DFT-r2SCAN run on TaNbO4 (P2_1, #4) finished: mean atomic volume = 12 Å3/atom
r2SCAN+rVV10 run on BaZnTi2N4 (Ama2, #40) finished: mean atomic volume = 17 Å3/atom
r2SCAN+rVV10 run on Pd5As3 (I-43m, #217) finished: mean atomic volume = 17 Å3/atom
DFT-r2SCAN run on BaMoO3 (Pn-3, #201) finished: mean atomic volume = 15 Å3/atom
DFT-r2SCAN run on Ac2Mn3O9 (I23, #197) finished: mean atomic volume = 13 Å3/atom
r2SCAN+U+rVV10 run on NiAl2O4 (R-3m) finished: mean atomic volume = 11 Å3/atom
DFT-r2SCAN run on Mn2Rh12P7 (P-6, #174) finished: mean atomic volume = 14 Å3/atom
DFT-r2SCAN run on PBr5 (phosphorus pentabromide) (F-43m, #216) finished: mean atomic volume = 75 Å3/atom [lab value: PBr5 (Pbcm): volume 32.83 Å³/atom (diffraction)]
r2SCAN+rVV10 run on BiSc2AlTe5 (P3m1, #156) finished: mean atomic volume = 31 Å3/atom
DFT-r2SCAN run on VCoB4 (R3m, #160) finished: mean atomic volume = 8 Å3/atom
r2SCAN+U+rVV10 run on Cu3O4 (P2_1/c, #14) finished: mean atomic volume = 11 Å3/atom
r2SCAN+rVV10 run on Li4TlInBi2 (P-3m1, #164) finished: mean atomic volume = 22 Å3/atom